First-principles data

| Formula | Space group | Method | Volume [Å³ per atom] | measured |
|---|---|---|---|---|
| B2 MgY | Pm-3m, no. 221 | MACE-MPA-0 (machine-learned potential) | 28 | volume 27.37 Å³/atom (diffraction) |